MnP-type WP (Pnma); DFT-PBEsol; unit cell dimension a 5.695 Å; b-axis length 3.229 Å; unit cell dimension c 6.225 Å; mass density 12.46 g/cm^3; average nearest-neighbor distance 2.457 Å; vs observed: a = 5.717, b = 3.238, c = 6.219 Å (diffraction, on the paper's own axes), density 12.06 g/cm³ (MnP type, direct density measurement)
ordered Zr0.4Ti0.6N (C2/m), under uniaxial strain of +3% in the [001] direction; DFT-r2SCAN; unit cell dimension a 10.32 Å; b-axis length 3.081 Å; unit cell dimension c 7.849 Å; mass density 6.112 g/cm^3; average nearest-neighbor distance 2.147 Å; shortest Ti–neighbor distance in the first coordination shell 2.108 Å
LuSc2N3 (Immm); DFT-PBE; unit cell dimension a 3.254 Å; b-axis length 4.614 Å; unit cell dimension c 9.766 Å; mass density 6.950 g/cm^3; average nearest-neighbor distance 2.273 Å; shortest N–neighbor distance in the first coordination shell 2.256 Å
Sc2InGaS6 (Cm); DFT-PBEsol; unit cell dimension a 13.08 Å; b-axis length 3.746 Å; unit cell dimension c 9.043 Å; mass density 3.676 g/cm^3; average nearest-neighbor distance 2.394 Å; conventional unit cell angle β 107.8 °
Ni2GaGe3 (C2221); DFT-PBE; unit cell dimension a 5.747 Å; b-axis length 10.95 Å; unit cell dimension c 5.733 Å
oxygen-deficient perovskite Ca2Mn2O5 (Pbam); PBE+U; unit cell dimension a 5.550 Å; b-axis length 10.15 Å; unit cell dimension c 3.856 Å
TiPtSi (Pnma), (001)-plane biaxial strain: -0.8%; DFT-PBE; unit cell dimension a 6.323 Å; b-axis length 3.786 Å; unit cell dimension c 7.441 Å; mass density 10.11 g/cm^3; average nearest-neighbor distance 2.482 Å; shortest Ti–neighbor distance in the first coordination shell 2.640 Å; vs observed: TiPtSi (Pnma): a = 6.336, b = 3.802, c = 7.337 Å (powder XRD, on the paper's own axes)
NbWS4 (P-6m2); rev-vdW-DF2; unit cell dimension a 3.244 Å; unit cell dimension c 12.23 Å; mass density 6.035 g/cm^3; average nearest-neighbor distance 2.445 Å
KLaRuO4 (I4mm), (001)-plane biaxial strain: +4.5%; DFT-PBEsol; unit cell dimension a 4.028 Å; unit cell dimension c 12.17 Å; mass density 5.772 g/cm^3; average nearest-neighbor distance 2.100 Å; shortest K–neighbor distance in the first coordination shell 2.422 Å; maximum distance from K to its first-shell neighbors 2.868 Å
FeCoPdCu (Pmmm), (001)-plane biaxial strain: +1.5%; DFT-PBEsol; unit cell dimension a 3.535 Å; b-axis length 3.694 Å; unit cell dimension c 3.750 Å; mass density 9.655 g/cm^3; average nearest-neighbor distance 2.556 Å; shortest Pd–neighbor distance in the first coordination shell 2.556 Å
AgScNb2O7 (I-4m2), at 2.5 GPa; DFT-PBEsol; unit cell dimension a 3.804 Å; unit cell dimension c 20.47 Å; mass density 5.052 g/cm^3; average nearest-neighbor distance 1.991 Å; average nearest-neighbor distance at the 12-coordinate Sc site 2.557 Å
Sb2Te3, sheet; DFT-PBEsol; unit cell dimension a 4.224 Å; average nearest-neighbor distance 3.005 Å; thickness excluding van der Waals radii 7.334 Å; shortest Sb–neighbor distance in the first coordination shell 2.973 Å; maximum distance from Sb to its first-shell neighbors 3.133 Å
In3PAs2 (Pmm2), (001)-plane biaxial strain: -1%; DFT-r2SCAN; unit cell dimension a 4.231 Å; b-axis length 12.70 Å; unit cell dimension c 6.097 Å; mass density 5.327 g/cm^3; average nearest-neighbor distance 2.590 Å; shortest P–neighbor distance in the first coordination shell 2.561 Å
SnGe2Si (Cm), -1.5% uniaxial strain along [100]; DFT-PBE; unit cell dimension a 13.63 Å; b-axis length 4.186 Å; unit cell dimension c 7.273 Å; mass density 4.742 g/cm^3; average nearest-neighbor distance 2.494 Å; shortest Si–neighbor distance in the first coordination shell 2.422 Å
Au2PdIn3Sn6 (Cm); DFT-PBEsol; unit cell dimension a 23.66 Å; b-axis length 4.346 Å; unit cell dimension c 5.805 Å; mass density 8.664 g/cm^3; average nearest-neighbor distance 2.801 Å; conventional unit cell angle β 90.44 °
Pb2ZrSnO6 (Amm2), at 9 GPa; DFT-r2SCAN; unit cell dimension a 8.073 Å; b-axis length 5.768 Å; unit cell dimension c 5.793 Å; mass density 8.867 g/cm^3; average nearest-neighbor distance 2.086 Å; shortest O–neighbor distance in the first coordination shell 1.993 Å
LaB2C2 (P4/mbm); DFT-PBE; unit cell dimension a 5.402 Å; unit cell dimension c 3.983 Å; mass density 5.274 g/cm^3; average nearest-neighbor distance 1.798 Å; shortest La–neighbor distance in the first coordination shell 2.842 Å; maximum distance from La to its first-shell neighbors 2.889 Å; vs observed: a = 5.402, c = 3.959 Å (diffraction)
Cs4SrCo3F12 (P1); PBE+U; unit cell dimension a 6.441 Å; b-axis length 6.441 Å; unit cell dimension c 11.09 Å
Ag2InSn (P3m1), (0001)-plane biaxial strain: -2%; DFT-PBEsol; unit cell dimension a 3.194 Å; unit cell dimension c 18.52 Å; mass density 9.117 g/cm^3; average nearest-neighbor distance 2.906 Å; shortest Sn–neighbor distance in the first coordination shell 2.940 Å; maximum distance from Sn to its first-shell neighbors 3.194 Å
BaSrNb2O6 (P4/mmm), -1.5% biaxial strain in the (001) plane; DFT-PBEsol; unit cell dimension a 3.990 Å; unit cell dimension c 8.180 Å; mass density 6.463 g/cm^3; average nearest-neighbor distance 2.170 Å; shortest Nb–neighbor distance in the first coordination shell 1.995 Å; maximum distance from Nb to its first-shell neighbors 2.079 Å
Ag2CuSn (Pmn21); DFT-PBEsol; unit cell dimension a 4.622 Å; b-axis length 4.988 Å; unit cell dimension c 5.823 Å; mass density 9.846 g/cm^3; average nearest-neighbor distance 2.809 Å; shortest Sn–neighbor distance in the first coordination shell 2.810 Å
BaGdSi4 (Immm), +1% biaxial strain in the (010) plane; DFT-PBEsol; unit cell dimension a 3.949 Å; b-axis length 7.350 Å; unit cell dimension c 9.104 Å; mass density 5.115 g/cm^3; average nearest-neighbor distance 2.652 Å; shortest Gd–neighbor distance in the first coordination shell 3.128 Å
La3Y3TaNbO14 (P1), (001)-plane biaxial strain: -1.6%; DFT-PBEsol; unit cell dimension a 6.396 Å; b-axis length 6.416 Å; unit cell dimension c 7.681 Å; mass density 6.644 g/cm^3; average nearest-neighbor distance 2.085 Å; shortest O–neighbor distance in the first coordination shell 1.958 Å
Mg6SiSnGe (Imm2); DFT-PBE; unit cell dimension a 4.624 Å; b-axis length 6.534 Å; unit cell dimension c 13.81 Å; mass density 2.906 g/cm^3; average nearest-neighbor distance 2.787 Å; shortest Ge–neighbor distance in the first coordination shell 2.789 Å
ZnMnTe2 (Pmmm); DFT-PBEsol; unit cell dimension a 3.975 Å; b-axis length 3.995 Å; unit cell dimension c 5.688 Å; mass density 6.904 g/cm^3; average nearest-neighbor distance 2.818 Å
half-Heusler HfPtGe; DFT-PBE; unit cell dimension a 6.171 Å; mass density 12.61 g/cm^3; average nearest-neighbor distance 2.672 Å
LiAgGa2Si2 (P-3m1), at 6 GPa; DFT-PBE; unit cell dimension a 4.093 Å; unit cell dimension c 6.635 Å; mass density 5.356 g/cm^3; average nearest-neighbor distance 2.535 Å; shortest Ga–neighbor distance in the first coordination shell 2.440 Å; maximum distance from Ga to its first-shell neighbors 2.662 Å
Sr2ZrSnO6 (I4/m), at 6 GPa; DFT-r2SCAN; unit cell dimension a 5.667 Å; unit cell dimension c 8.208 Å; mass density 6.062 g/cm^3; average nearest-neighbor distance 2.149 Å; average nearest-neighbor distance at the 6-coordinate Zr site 2.065 Å
VWN2 (Amm2); DFT-PBEsol; unit cell dimension a 2.804 Å; b-axis length 5.473 Å; unit cell dimension c 9.680 Å; mass density 11.75 g/cm^3; average nearest-neighbor distance 2.097 Å; shortest N–neighbor distance in the first coordination shell 2.087 Å
GaAlO3 (R3c), (0001)-plane biaxial strain: -1.5%; DFT-PBEsol; unit cell dimension a 4.817 Å; unit cell dimension c 13.33 Å; mass density 5.383 g/cm^3; average nearest-neighbor distance 1.869 Å; shortest O–neighbor distance in the first coordination shell 1.861 Å; maximum distance from O to its first-shell neighbors 2.080 Å
AlGa3P3As (Cm); DFT-r2SCAN; unit cell dimension a 12.92 Å; b-axis length 3.896 Å; unit cell dimension c 6.750 Å; mass density 4.009 g/cm^3; average nearest-neighbor distance 2.371 Å; conventional unit cell angle β 100.0 °
GdYBr6, 2D slab; DFT-PBE; unit cell dimension a 7.307 Å; average nearest-neighbor distance 2.819 Å; thickness excluding van der Waals radii 3.245 Å